Compound, Symmetry, Case, experiment, Method, Remark, Result
ScSiGeTaO8, I-4m2, (001)-plane biaxial strain: +0.8%, -, r2SCAN+rVV10, -, theoretical energy gap 4.2 eV
SrIrCo, Imma, -, -, AM05, -, net magnetic moment μ 0.5 μB per atom
BiNiO3 (bismuth nickel oxide), Pm-3m, -, -, SevenNet-l3i5 (machine-learned potential), -, lowest zone-centre optic mode frequency (negative when imaginary) -179.2 cm-1
SrSbAsO6, P-31m, -, -, HSE06 hybrid DFT, doubtful: it includes the strain energy of another functional's geometry, energy per atom referenced to the P312 atomic arrangement 32.36 meV per atom
KPrO2, R-3m, -, volume = 17.83 Å³/atom (diffraction), DFT (PBEsol), -, mean atomic volume 17 A^3/atom
ZrTa2Fe3, P4/mmm, (001)-plane biaxial strain: -1.2%, -, MN15-L, doubtful, net magnetic moment μ 0.2 μB per atom
Hg2SO4 (dimercury sulfate), P2/c, -, -, HSE06@PBE, -, theoretical smallest valence-to-conduction band gap at the same k-point 4.072 eV
Nb6Mo5Co, Immm, -, -, DFT (PBEsol), -, mean density of states in a window of roughly ±0.4 eV centred on EF 0.682 states/eV per atom
MnPtNiIn, F-43m, external pressure of 4 GPa, -, DFT (PBEsol), -, net magnetic moment μ 1.0 μB per atom
MnPd4, P-1, uniaxially strained by +0.5% along [010], -, DFT-LDA, -, mean density of states in a window of roughly ±0.4 eV centred on EF 1.125 states/eV per atom; max. atomic spin moment ms 3.814 Bohr magnetons
In4AlPAs4, Cm, (001)-plane biaxial strain: +2%, -, DFT (PBEsol), doubtful: the gap is so narrow that the bands may be crossed or inverted, theoretical energy gap 0.1 eV
Ba2MnZn2As2O2, I4/mmm, "AFM, alternating (001) planes", -, HSE06 hybrid DFT, -, max. atomic spin moment ms 4.468 Bohr magnetons